Compound  Space group  Case  Functional  Remark  Result  measured
TiWO₅  Pmm2  +0.8% axial strain in the [010] direction  DFT-PBE  -  calculated band gap 0.29 eV  -
MgZn3S3Te  P3m1  +1.5% uniaxial strain along [11-20]  DFT-PBEsol  -  mean transverse strain -0.459 %  -
SnPtS₂Se₂  -  isolated sheet  HSEsol  doubtful  ionization energy 6.56 eV  -
VAl  P6̄m2  fixed TiAl cell  PET-OMat-S (machine-learned potential)  -  lowest optical phonon at the zone centre (negative if imaginary) 179.5 cm⁻¹  -
lithium metathioborate  P3m1  -  DFT (LDA)  -  bulk modulus 68 GPa  -
Cd6SeSTe4  P3  +1.2% uniaxial strain along [1-100]  DFT (LDA)  -  calculated smallest direct gap 0.280 eV  -
PtFe  Pm3̄m  fixed NiFe cell  DFT (LDA)  -  net magnetic moment 1.09 μB/atom  unstrained PtFe (P4/mmm): saturation moment per atom 1.7 μB (magnetization)
Re2AlB2  Cmmm  -  SevenNet-l3i5 (machine-learned potential)  -  formation energy -0.23 eV/atom  -
PbSnS₂  Pmm2  -  PET-MAD-S 1.6 (machine-learned potential)  -  volume 26.4 Å³/atom  -
PbTiO₂Te  P4mm  -  DFT-PBEsol  -  mean electron effective mass 0.58 m_e  -
wurtzite Si₀.₅Ge₀.₅  -  -  SCAN  -  calculated smallest direct gap 0.778 eV  -
Zn3HgTe4  P63mc  -  DFT-PBEsol  -  formation energy -0.33 eV/atom  -